Within HSE06@PBE, Zn8S5Se3 (P3m1) (+2% uniaxial strain along [1-100]) is found to have a calculated band gap Eg of 2.41 eV.
Measurements on LaS (Fm-3m) at ambient pressure find a band gap of 0 eV (a metal, no gap). rock-salt LaS (Fm-3m) (at 1.5 GPa) was studied in AM05, where its calculated band gap Eg equals 0.00 eV.
Within r²SCAN, Na3Bi2 (C2/c) (-1.2% uniaxial strain along [100]) is found to have a calculated band gap Eg of 0.00 eV.
BaAl₂ZrO₆ (R32) was studied in HSEsol, where its calculated band gap Eg equals 4.46 eV.
Within SCAN, ordered W₀.₅Mo₀.₅Te₂ (Cm) (+1% biaxial strain in the (100) plane) is found to have a calculated band gap Eg of 0.94 eV.
ordered TiSi₀.₈₇₅Ge₀.₁₂₅ (Fmmm) was studied in GGA-PBEsol, where its calculated band gap Eg equals 0.00 eV.
TaNbVC2 (R3m) (+1.5% uniaxial strain along [0001]) was studied in GGA-PBE, where its calculated band gap Eg equals 0.00 eV.
Experimentally, PbTe (Fm-3m) has a band gap of 0.29 eV (powder, diffuse reflectance). rock-salt PbTe (Fm-3m) was studied in GW (G0W0 from PBE), where its calculated band gap Eg equals 0.96 eV.
RbLiSr₂Cl₆ (P4/mmm) (at 3 GPa) was studied in GGA-PBE, where its calculated band gap Eg equals 4.12 eV.
YAlO3 (R-3c) (+0.5% uniaxial strain along [0001]) was studied in r²SCAN, where its calculated band gap Eg equals 5.75 eV.
Ni₂In₃ (P-3m1) (+2% biaxial strain in the (0001) plane, other dimensions held) was studied in GGA-PBE, where its calculated band gap Eg equals 0.00 eV.
Measurements on unstrained BaZrO3 (cubic perovskite, Pm-3m) find a band gap of 5.33 eV. Within GGA-PBE, cubic BaZrO3 (Pm-3m) (+1.5% biaxial strain in the (001) plane, other dimensions held) is found to have a calculated band gap Eg of 3.16 eV.
CuPbF6 (P-1) (+1.5% shear strain between [001] and [100]) was studied in GGA-PBEsol, where its calculated band gap Eg equals 0.00 eV.
Within HSE, InGa₃Al₂P₂As₄ (P1) (P1 order with 36% unlike pairs) is found to have a calculated band gap Eg of 1.94 eV.
antifluorite rubidium sulfide (Fm-3m) was studied in GW (G0W0 from PBE), where its calculated band gap Eg equals 3.63 eV.
ScInAl₂N₄ (P3m1) was studied in PBEsol0, where its calculated band gap Eg equals 3.49 eV.